Compound & Space group & Case & Theory & Remark & Result & experiment \\
\hline
Rb3KCu2Sb2 & Pm & -3.6% uniaxial strain along [100] & DFT-r2SCAN & doubtful & hole eff. mass (directional harmonic avg.) 1.948 m0 & - \\
Mn$_3$IrRhSe$_8$ & Cm & external pressure of 4 GPa & DFT-r2SCAN & not the ground state; doubtful: this method may have relaxed the cell to another structure than the given one & N(E) within ~0.4 eV of E$_F$ 0.297 states/eV per atom; spin polarisation near the Fermi level 54.38 %; largest atomic spin magnetic moment 4.322 Bohr magnetons & - \\
C$_4$H$_{12}$Br$_4$FeP & F-43m & (001) biaxial strain, ε = -1% & rVV10 & - & net magnetization 0.23 Bohr magnetons per atom & - \\
Ni$_7$Au$_2$ & P-62m & - & DFT-PBEsol & - & calculated energy band gap 0.00 eV & - \\
BaBiO3 & Pm-3m & at 8 GPa & DFT-PBEsol & - & volume per atom 15.6 A^3/atom & BaBiO3 (C2/m) at ambient pressure: volume 16.51 Å³/atom (diffraction) \\
tetragonal Pb$_{2}$Rh$_{2}$U & I4/mmm, no. 139 & - & DFT-HSE06 & - & calculated energy band gap 0.00 eV & - \\
ScY2Ga2N5 & Imm2 & - & DFT-r2SCAN & - & Debye temperature from elastic wave velocities 388.0 K & - \\
BaCaAl4Se4Te4 & C222 & +1.5% uniaxial strain along [010], other dimensions held & HSEsol & - & calculated energy band gap 2.82 eV & - \\
SrAg$_4$Sb$_4$ & I4/m & - & HSEsol & - & N(E) within ~0.2 eV of E$_F$ 0.213 states/eV per atom & - \\
BaZrN2 & R-3m & - & DFT-PBEsol & - & ΔE$_f$ -1.26 eV atom⁻¹ & - \\
beta-HgS & F-43m & -3.6% uniaxial strain along [111], other dimensions held & r²SCAN-L & - & calculated energy band gap 0.00 eV & HgS (F-43m): optical gap 0.54 eV (film, absorption edge from transmission and reflection) \\
Hf2TiSe3Te3 & Cm & - & rev-vdW-DF2 & - & N(E) within ~0.2 eV of E$_F$ 0.266 states/eV per atom & - \\
manganese hexafluorotitanate & P-1 & under biaxial strain of -3% in the (010) plane, other dimensions fixed & HSE12s & doubtful & hole eff. mass (directional harmonic avg.) 1.970 m0 & - \\
MnPd$_4$CuGa$_2$ & P4/mmm & - & v2-sregTM & - & calculated energy band gap 0.00 eV & - \\
MgHg$_2$ZnTe$_4$ & P-4m2 & +1% [001] uniaxial strain, lateral dimensions fixed & DFT-r2SCAN & - & hole eff. mass (directional harmonic avg.) 0.157 m0; E$_{strained}$ − E$_{unstrained}$ 0.556 meV per atom; uniaxial stress σ (positive in tension) 0.533 GPa & - \\
POCl$_3$ & Pmn2$_1$ & - & rev-vdW-DF2 & doubtful & hole eff. mass (directional harmonic avg.) 2.587 m0 & - \\
Ni$_9$Al$_2$Si & P4/mmm & external pressure of 1.5 GPa & TM & - & N(E) within ~0.4 eV of E$_F$ 0.906 states/eV per atom & - \\
carbon dioxide-I & - & - & BEEF-vdW & - & VRH shear modulus G 4.28 GPa; polycrystalline Young's modulus (Hill) 11.21 GPa; E − E(Cmce) -6.35 meV per atom; Poisson's ratio (Voigt–Reuss–Hill average) 0.310 & Young's modulus 13.12 GPa (solid, 80 K), Poisson's ratio 0.26 (80 K) \\
HgZn$_4$Te$_5$ & R3m & uniaxial strain ε = -1% along [0001] & WC & - & m$_e$* 0.06 m0 & - \\
ZrPd$_2$Ga & Fm-3m & - & DFT-r2SCAN & - & volume per atom 16.5 A^3/atom & - \\
TiCoNiCu & Pmmm & - & DFT (LDA) & - & volume per atom 11.1 A^3/atom & - \\
Cs$_2$InH$_5$ & P4/mmm & - & DFT-PBEsol & - & stiffness matrix element C13 10.23 GPa; stiffness matrix element C33 49.77 GPa; stiffness matrix element C44 16.14 GPa; Poisson's ratio (Voigt–Reuss–Hill average) 0.203; longitudinal sound velocity v$_l$ (polycrystalline) 2.987 km/s; transverse elastic wave velocity in the polycrystal 1.823 km/s & - \\
Sn4Pb2S3Te3 & P3m1 & - & mBEEF & - & calculated energy band gap 0.19 eV & - \\
Hf$_2$VS$_6$ & R-3 & external pressure of 2 GPa & OFR2 & doubtful & extinction coefficient k at 589 nm 1.504 & - \\